DFT results

Measurements on unstrained CdZnSe2 (alloy, F-43m) find a band gap of 2.1 eV (experimental value quoted from Adachi's 2009 compilation). CdZnSe2 (R3m) (on the lattice of MgZnSe2) was studied in PW91, where its calculated smallest direct gap equals 0.802 eV.
Experimentally, Cu2S (P43212) has a volume of 15.02 Å³/atom (diffraction). Within PET-MAD-S 1.6 (machine-learned potential), Cu2S (No. 216) is found to have a volume of 14.4 Å³/atom.
Within SevenNet-l3i5+D3(BJ) (machine-learned potential), ordered In0.5Al1.5O3 (No. 146) is found to have a shear modulus (Hill average) of 110.9 GPa, a Young's modulus (Hill average) of 282.8 GPa, an elastic constant C11 of 395.4 GPa, an elastic constant C12 of 162.0 GPa, an elastic constant C13 of 110.1 GPa and an elastic constant C33 of 340.3 GPa.
SnGe2Si (Cm) (-3% uniaxial strain along [100]) was studied in DFT (PBE), where its energy relative to the unstrained cell equals 7.750 meV/atom and its uniaxial stress, positive in tension equals -3.221 GPa.
Within r2SCAN meta-GGA, Hf6AlBSb (No. 174) is found to have a density of states within about 0.2 eV of the Fermi level of 0.398 states/eV per atom.
cubic BAs (+1.12% shear strain between [001] and [110]) was studied in DFT (PBEsol), where its mean distance to the nearest neighbour equals 2.062 Å, its shortest distance from As to its first shell of neighbours equals 2.062 Å and its longest distance from As to its first shell of neighbours equals 2.076 Å.
Within WC, Nb3P (No. 121) (at 20 GPa) (remark: doubtful: the average over energy may be far from the value at the Fermi level itself, and can even change the other way) is found to have a density of states within about 0.4 eV of the Fermi level of 0.792 states/eV per atom.
TiNbN2 (No. 187) (on the lattice of HfNbN2) was studied in r2SCAN meta-GGA, where its density of states within about 0.2 eV of the Fermi level equals 0.526 states/eV per atom and its mean Fermi velocity equals 3.178 10⁵ m/s.
TiSiC2 (No. 160) was studied in DFT (PBEsol), where its lattice constant a equals 3.169 Å, its lattice constant c equals 15.99 Å, its density equals 3.580 g/cm³ and its mean distance to the nearest neighbour equals 1.928 Å.
ordered Cs0.5Li0.5NbS3 (No. 155) was studied in DFT (PBE) (remark: doubtful: it includes the strain energy of another functional's geometry), where its formation energy equals -0.86 eV/atom.
In experiments on GaP (F-43m), the bulk modulus is 88.7 GPa. GaP (No. 187) was studied in PET-MAD-S 1.6 (machine-learned potential), where its bulk modulus equals 88 GPa.
MgGeSb2 (No. 33) (+0.5% biaxial strain in the (001) plane) was studied in DFT (PBE), where its hole mass (harmonic mean over directions) equals 0.098 m_e.